DD-RSH-CAM run on ordered Mg0.5Zn0.5O (I-42d, #122), ε_biax = +0.75% in the (001) plane finished: calculated lowest direct band-gap energy E_dir = 5.304 eV [experiment: Mg0.5Zn0.5O (alloy, P63mc): band gap = 4.5 eV (film)]